First-principles data

crystal & space group & system & theory & volume [A^3/atom] & measured \\
\hline
B$_3$N$_4$Sc & C2/m & - & rev-vdW-DF2 & 10 & - \\
CTlZr$_2$ & P6$_3$/mmc & - & revPBE & 19 & - \\
MoW$_5$ & Cmmm & ε_[100] = -3%, uniaxial & PET-OMat-S (machine-learned potential) & 16 & - \\
β-Sn & I41/amd & at 2 GPa & PBEsol & 26 & Sn (I41/amd) at ambient pressure: volume = 27.05 Å³/atom (diffraction) \\